[GGA-PBEsol] rhombohedral EuSrNF [R3m, rhombohedral]: ΔHf = -2.02 eV per atom
[SevenNet-l3i5 (machine-learned potential)] trigonal InAl2P2As [P3m1, trigonal]: ΔHf = -0.44 eV per atom
[WC] LuTl3 [Pm-3m]: ΔHf = -0.21 eV per atom
[LDA] tetragonal ordered Ta0.5Nb0.5Co3 [P4/mmm, tetragonal]: ΔHf = -0.31 eV per atom
[LDA] Sc3AlN4 [P-6m2] (remark: doubtful: it includes the strain energy of another functional's geometry): ΔHf = -2.02 eV per atom
[MACE-MPA-0 (machine-learned potential)] rhombohedral PbHg4SeTe4 [R3m, rhombohedral]: ΔHf = -0.19 eV per atom
[PET-OMat-S (machine-learned potential)] rhombohedral ZrAlCSi [R3m, rhombohedral]: ΔHf = -0.25 eV per atom
[PBE+D3(BJ)] trigonal HfSnS2Se2 [P3m1, trigonal]: ΔHf = -0.98 eV per atom
[r²SCAN] monoclinic Cs2Y2S3O [Pm, monoclinic]: ΔHf = -2.30 eV per atom
[r2SCAN+rVV10] tetragonal LuNi2B2Ge [I4/mmm, tetragonal] (remark: doubtful: it includes the strain energy of another functional's geometry): ΔHf = -0.12 eV per atom
[WC] ZrTiN2 [P-6m2], started as P-6m2 (remark: doubtful: it includes the strain energy of another functional's geometry): ΔHf = -1.81 eV per atom
[PET-OMAD-S (machine-learned potential)] ScPb2AsS6 [Fm-3m]: ΔHf = -0.39 eV per atom
[PBE+U] trigonal CrVO2F4 [P3_1, trigonal]: ΔHf = -2.62 eV per atom
[r²SCAN] monoclinic WVGeSi3 [Cm, monoclinic]: ΔHf = -0.25 eV per atom
[SCAN] orthorhombic ordered CdS0.5Se0.5 [I2_12_12_1, orthorhombic] (remark: doubtful: it includes the strain energy of another functional's geometry): ΔHf = -0.73 eV per atom
[LDA] YAlN2 [R-3m] (remark: doubtful: it includes the strain energy of another functional's geometry): ΔHf = -1.65 eV per atom
[r2SCAN+rVV10] monoclinic ordered SnMoS3.5Se0.5 [Pm, monoclinic] (remark: doubtful: it includes the strain energy of another functional's geometry): ΔHf = -0.44 eV per atom
[rSCAN] trigonal ordered GaSb0.75As0.25 [P3m1, trigonal] (remark: doubtful: it includes the strain energy of another functional's geometry): ΔHf = -0.26 eV per atom
[LDA] cubic Mg3Ru2 [P4_132, cubic] (remark: doubtful: it includes the strain energy of another functional's geometry): ΔHf = -0.10 eV per atom
[PBE+D3(BJ)] monoclinic Li2BeSiO4 [Pc, monoclinic]: ΔHf = -2.65 eV per atom
[r²SCAN] orthorhombic ordered In0.25Ga0.25Al0.5P [Pmm2, orthorhombic]: ΔHf = -0.59 eV per atom
[SCAN] tetragonal Sr2RuSnO6 [P4/mmm, tetragonal] (remark: not the ground state; doubtful: it includes the strain energy of another functional's geometry): ΔHf = -2.24 eV per atom
[PET-OMat-S (machine-learned potential)] orthorhombic CrW2CN2 [Amm2, orthorhombic]: ΔHf = -0.35 eV per atom
[LDA] monoclinic ordered InP0.625As0.375 [Pm, monoclinic]: ΔHf = -0.20 eV per atom
[PW91] gamma-TiAl [P4/mmm, tetragonal]: ΔHf = -0.42 eV per atom; vs observed: formation enthalpy -72.7 kJ/mol
[GGA-PBE] tetragonal RuCuAl2 [P4/mmm, tetragonal] (remark: doubtful: it includes the strain energy of another functional's geometry): ΔHf = -0.50 eV per atom
[PBE+D3(BJ)] trigonal W2SnReS8 [P3m1, trigonal]: ΔHf = -0.57 eV per atom
[GGA-PBE] SrAl2TiO6 [P4/mmm]: ΔHf = -2.61 eV per atom
[GGA-PBEsol] AgLi2Sb [Fm-3m]: ΔHf = -0.43 eV per atom
[GGA-PBEsol] Be3VO4 [Pm-3m]: ΔHf = -1.88 eV per atom
[r²SCAN] orthorhombic ordered Zr0.25Ti0.75Si0.5Ge0.5 [Pmm2, orthorhombic] (remark: doubtful: it includes the strain energy of another functional's geometry): ΔHf = -0.49 eV per atom
[PET-OMat-S (machine-learned potential)] rhombohedral InBN2 [R3m, rhombohedral]: ΔHf = 0.13 eV per atom